K2Au2GeSe4, (010) film, about 10 Å thick (on the ordered crystal's own axes), with S for the outermost Se
functional: PW91
E_vac − E_CBM: 3.6 eV

ordered TiNCl0.5Br0.5 (space group No. 160), nanosheet, 1 layer
functional: revPBE
remark: doubtful
E_vac − E_CBM: 5.1 eV

AlGa2P2As (space group No. 156), (11-20) surface plane, 7.8 Å film
functional: r2SCAN
E_vac − E_CBM: 4.2 eV

rock-salt PbTe (space group Fm-3m), (001) surface, 19.7 Å film
functional: HSE06
E_vac − E_CBM: 3.5 eV
experiment: PbTe (Fm-3m): electron affinity = 4.6 eV (photoemission)

MnSb2F12, Sn substituting for Sb in a sheet, 16.7% Sn
functional: r2SCAN
remark: doubtful
E_vac − E_CBM: 8.8 eV

InBPAs (space group No. 156), (11-20) surface plane, 7.4 Å film
functional: PBEsol
E_vac − E_CBM: 4.2 eV

ordered Sn0.5Ge0.5O2 (space group No. 65), (0 1 0) surface plane, 6.6 Å film
functional: PBE
E_vac − E_CBM: 6.6 eV

In2GaAs3 (space group Cc), (010) surface, 19.0 Å film
functional: r2SCAN
E_vac − E_CBM: 4.3 eV

Li2HCl (space group No. 166), (10-10) surface plane, 3.8 Å film
functional: PBEsol
E_vac − E_CBM: 2.2 eV

Bi2SrO4, nanosheet
functional: rSCAN
E_vac − E_CBM: 1.9 eV

CuPt-ordered In0.5Ga0.5Sb, (11-20) surface plane, 8.9 Å film
functional: LDA
E_vac − E_CBM: 4.1 eV

HfZrO4 (space group P21/m), (010) surface, 7.1 Å film
functional: LDA
E_vac − E_CBM: 3.0 eV

cubic LaH3, (1 1 0) surface plane, 7.8 Å film
functional: PBEsol
E_vac − E_CBM: 1.9 eV

InGaS2Te (space group Imm2), (010) surface, 15.0 Å film
functional: r2SCAN
E_vac − E_CBM: 3.4 eV

wurtzite Si0.5Ge0.5 (space group No. 186), (10-10) surface plane, 6.8 Å film, hydrogen-capped
functional: optB88-vdW
E_vac − E_CBM: 3.6 eV

CoCdF4 (space group No. 65), (0 1 0) surface plane, 13.9 Å film
functional: RPBE
E_vac − E_CBM: 5.1 eV

GeSb2Se2Te2, sheet
functional: r2SCAN
remark: doubtful
E_vac − E_CBM: 4.0 eV

InAlPAs (space group R3m), (11-20) surface, 6.2 Å film
functional: PBEsol
E_vac − E_CBM: 4.8 eV

In3P2Sb (space group No. 119), (1 0 0) surface plane, 6.6 Å film
functional: PBE
E_vac − E_CBM: 4.4 eV

MoSSe, nanosheet
functional: HSE06@PBE
E_vac − E_CBM: 3.7 eV

AsP, (11-20) thin film, about 9 Å thick
functional: r2SCAN
E_vac − E_CBM: 4.8 eV

rhombohedral WS2, nanosheet, 4 layers
functional: HSE06@PBE
remark: doubtful
E_vac − E_CBM: 3.6 eV

rock-salt TlI, (0 0 1) surface plane, 10.7 Å film
functional: SCAN
E_vac − E_CBM: 3.0 eV
experiment: TlI (Cmcm): electron affinity = 3 eV (p-type)

ordered AlP0.5As0.25Sb0.25 (space group No. 160), (11-20) surface plane, 8.0 Å film
functional: PBE+D3(BJ)
E_vac − E_CBM: 4.3 eV